Sr4Cu3Ga (Pmm2), neutral Sr vacancy (next to 6 Cu, 1 Ga and 6 Sr), 32-atom cell / r²SCAN+SOC / DOS within ~0.4 eV of EF 0.631 states/eV per atom
PtGaGe (F-43m), neutral Ge-on-Pt antisite, 24-atom cell, from the pure elements / HSE06 (remark: doubtful: it includes the strain energy of another functional's geometry) / E_form 2.39 eV
monoclinic Ba2BiSbO6 / PBEsol / volume 15.5 Å³/atom [measured: volume = 15.54 Å³/atom (diffraction)]
Mg2CuAs2O8 (P-1), neutral He interstitial, 26-atom cell / SOGGA / net spin magnetic moment per cell 1.999 μ_B / largest local spin magnetic moment μ_spin 0.611 μ_B